Formula, Symmetry, System, Method, Volume per atom [Å3/atom], expt.
SbNbS4, Cm, -, r²SCAN+D3(BJ), 21.9, -
rutile VO2, -, external pressure of 2.5 GPa, LDA, 9.2, VO2 (P42/mnm) at ambient pressure: volume = 9.77 Å³/atom (diffraction)
Pb3Zr2TiO9, Amm2, -, PBEsol, 13.7, -
Sr2HfZrO6, Pmm2, -, PET-OMat-S (machine-learned potential), 14.4, -